When wurtzite InP is calculated with r2SCAN+D3(BJ), the calculated smallest direct gap is 1.189 eV. In experiments on InP (P63mc), the band gap is 1.42 eV (nanostructure, 300 K, photoluminescence).
When InGaPAs [R3m] (+1% biaxial strain parallel to (0001)) is calculated with DFT (PBEsol) (remark: doubtful: the gap is so narrow that the bands may be crossed or inverted), the calculated smallest direct gap is 0.108 eV.
We ran DFT (PBEsol) on ordered Mg0.5Zn0.5O [I-42d] (-0.5% biaxial strain parallel to (100)) and found that its calculated smallest direct gap is 1.931 eV. In the lab, Mg0.5Zn0.5O (alloy, P63mc) shows a band gap of 4.5 eV (film).
We ran DFT (PBE) on SnSiGe2 [I-42d] (-1% uniaxial strain along [001]) (remark: doubtful: the gap is so narrow that the bands may be crossed or inverted) and found that its calculated smallest direct gap is 0.088 eV.
When Ga5AlN6 [R3] is calculated with DFT (PBEsol), the calculated smallest direct gap is 2.266 eV.
When Y2ZrN2S2 [P-6m2] is calculated with revPBE, the calculated smallest direct gap is 0.955 eV.
We ran GFN1-xTB (tight binding) on ordered Hf0.25Ti0.75O2 [C222] (at a pressure of 4 GPa) and found that its calculated smallest direct gap is 1.599 eV.
When a sheet of Al2SeS is calculated with HSE06@PBE, the calculated smallest direct gap is 3.452 eV.
We ran DFT (r2SCAN) on GaAl5N6 [R3] (at the lattice parameters of InAl5N6) and found that its calculated smallest direct gap is 3.956 eV.
We ran rSCAN on LuTaO4 [P-4m2] and found that its calculated smallest direct gap is 3.079 eV.
When Y2InN3 [P-3m1] (at a pressure of 15 GPa) is calculated with DFT (r2SCAN), the calculated smallest direct gap is 2.278 eV.
When HfNF [F-43m] (-2.4% uniaxial strain along [111]) is calculated with GW (G0W0@LDA) (remark: doubtful: the step to a band edge, which was taken from another method's bands, may not hold here), the calculated smallest direct gap is 5.602 eV.
When LaYLu2O6 [R32] (at a pressure of 8 GPa) is calculated with DFT (r2SCAN), the calculated smallest direct gap is 4.059 eV.
We ran hybrid DFT (HSE06) on a 2D form of H2ZnO2 (biaxial in-plane strain ε = +2%) and found that its calculated smallest direct gap is 4.022 eV.
When Ga2AlP3 [P63mc] is calculated with DFT (r2SCAN), the calculated smallest direct gap is 1.926 eV.
We ran DFT (PBEsol) on LiAlS2 [P3m1] ((0001) plane strained biaxially by +3%, remaining dimensions unchanged) and found that its calculated smallest direct gap is 1.272 eV.
When Mg2HgSeTe2 [P3m1] (on the lattice of Cd2HgSeTe2) is calculated with HSEsol, the calculated smallest direct gap is 1.246 eV.
We ran DFT (PBEsol) on TaNbO5 [Pm] and found that its calculated smallest direct gap is 2.445 eV.
We ran PBE+D2 on rock-salt CdS [Fm-3m] and found that its calculated smallest direct gap is 2.008 eV. When CdS (P63mc) is measured, the band gap is 2.42 eV.
When a 2D form of ZrSe2 (+2.4% uniaxial strain along the shortest lattice vector, other dimensions fixed) is calculated with GLLB-SC, the calculated smallest direct gap is 1.851 eV.
When HfNiGe [F-43m] (-1% biaxial strain parallel to (001)) is calculated with GW (G0W0@PBE), the calculated smallest direct gap is 1.914 eV.
We ran GW (G0W0@PBE) on SnSiO4 [Cmmm] (+0.8% biaxial strain in the (100) plane) and found that its calculated smallest direct gap is 3.504 eV.
We ran hybrid DFT (HSE06) on a sheet of GeSe (+1.5% biaxial strain in its plane) and found that its calculated smallest direct gap is 1.669 eV.
When NaCl is calculated with PBE0, the calculated smallest direct gap is 7.079 eV. Experiment gives it a band gap of 8.44 eV (rock salt (B1)).
When Zn2SSe [Pmn21] is calculated with HSE06@PBE, the calculated smallest direct gap is 2.631 eV.
We ran DFT (PBEsol) on Li8S3O [Pm-3m] (+1.5% biaxial strain parallel to (001)) and found that its calculated smallest direct gap is 2.836 eV.
We ran DFT (PBEsol) on Sr2ZrTiO6 [P4/mmm] (at a pressure of 5 GPa) and found that its calculated smallest direct gap is 2.448 eV.
When clinoenstatite (MgSiO3) [P2_1/c] is calculated with DFT (PBE), the calculated smallest direct gap is 4.666 eV. As measured, MgSiO3 (enstatite, Pbca) has a band gap of 8.8 eV (300 K, normal-incidence specular reflectance).
When alpha-TiNBr [Pmmn] (+1.5% biaxial strain parallel to (001)) is calculated with HSEsol, the calculated smallest direct gap is 1.393 eV.
We ran PBE+D3(BJ) on ordered Cd0.25Zn0.75Se [Cm] (at a pressure of 12 GPa) and found that its calculated smallest direct gap is 1.380 eV. In the lab, Cd0.25Zn0.75Se (alloy, F-43m) shows a band gap of 2.46 eV (film, 15 K, photoluminescence).
When Sn3GeSi2N8 [Pm] (+0.75% biaxial strain parallel to (001)) is calculated with DFT (PBE), the calculated smallest direct gap is 1.256 eV.
We ran PBE+D3(BJ) on Mo2S3Se [Cm] and found that its calculated smallest direct gap is 1.443 eV.